1. SnGe5Si2 (space group P3m1), P3m1 order with 30% unlike pairs: PET-MAD-S 1.6 (machine-learned potential) energy relative to the P3m1 order with 20% unlike pairs -0.110 meV/atom
2. B2 ScCu (space group Pm-3m): DFT (PBE) volume 17.3 Å³/atom; vs measured: volume = 17.26 Å³/atom (diffraction)
3. GaAlCu₂O₄ (space group Imm2), +0.5% (001) biaxial strain: DFT (PBEsol) volume 10.5 Å³/atom
4. ScTaO4 (space group Cmc21), at 12 GPa: r2SCAN meta-GGA theoretical smallest direct gap 4.365 eV
5. Ge₃Sn₃N₈ (space group R3̄m): DFT (PBEsol) mean electron mass 0.14 m_e
6. ZnLaSbO (space group P4/nmm): r2SCAN meta-GGA shear modulus (Hill average) 15.89 GPa, Young's modulus (Hill average) 44.14 GPa, elastic constant C11 149.0 GPa, elastic constant C12 33.47 GPa, elastic constant C13 40.60 GPa
7. AuRb (space group Pm3̄m), -4.5% (001) biaxial strain: revPBE volume 34.6 Å³/atom; vs measured: unstrained AuRb (Pm-3m): volume = 34.64 Å³/atom (diffraction)
8. GeSi₃ (space group P4̄m2), (100) plane strained biaxially by +3%, remaining dimensions unchanged: Tersoff (force field) (remark: without LO-TO splitting) top optical phonon 484 cm-1; vs measured: Si0.75Ge0.25 (diamond-type random alloy, Fd-3m): highest zone-centre phonon = 502 cm⁻¹ (film, 300 K, Raman scattering)
9. Mn₃O₄ (space group F4̄3m): CHGNet 0.3.0 (machine-learned potential) (remark: without LO-TO splitting) top optical phonon 459 cm-1; vs measured: Mn3O4 (tetragonal spinel, I41/amd): highest zone-centre phonon = 660 cm⁻¹ (single crystal, 300 K, Raman scattering)
10. TiAl (space group P-6m2), -1% biaxial strain in the (0001) plane: MACE-MPA-0 (machine-learned potential) energy relative to the unstrained cell 2.056 meV/atom, mean in-plane stress, positive in tension -2.059 GPa
11. RbAu4In2 (space group I4/mcm), +1.6% uniaxial strain along [001]: PET-MAD-S 1.6 (machine-learned potential) volume 24.0 Å³/atom; vs measured: unstrained RbAu4In2 (I4/mcm): volume = 23.06 Å³/atom (293 K, diffraction)
12. LiAlO2 (space group P41212): DFT (PBEsol) volume 10.5 Å³/atom; vs measured: volume = 10.43 Å³/atom (345 K, diffraction)
13. fluorite-type CoSi₂ (space group Fm3̄m), (111) plane strained biaxially by -2.25%, remaining dimensions unchanged: GFN1-xTB (tight binding) energy relative to the unstrained cell 17.48 meV/atom, mean in-plane stress, positive in tension -9.882 GPa
14. wurtzite ZnS: DFT (PBE) lowest optical phonon at the zone centre (negative if imaginary) 67.01 cm⁻¹, mean electronic relative permittivity 5.847, long-wavelength refractive index (mean over directions) 2.418, birefringence (extraordinary less ordinary index) 0.023; vs measured: ZnS (F-43m): refractive index = 2.37 (at 589 nm); ZnS (wurtzite, P63mc): size of the birefringence = 0.004 (single crystal, at 1400 nm); ZnS (zincblende, F-43m): electronic permittivity = 5.07
15. Mo₂HfN₃ (space group P3̄m1): r2SCAN meta-GGA density of states within about 0.2 eV of the Fermi level 0.490 states/eV per atom
16. NiPdPt₂Si₄ (space group Pm), +2.4% (100) biaxial strain: MACE-MPA-0 (machine-learned potential) energy relative to the unstrained cell 12.90 meV/atom, mean in-plane stress, positive in tension 5.742 GPa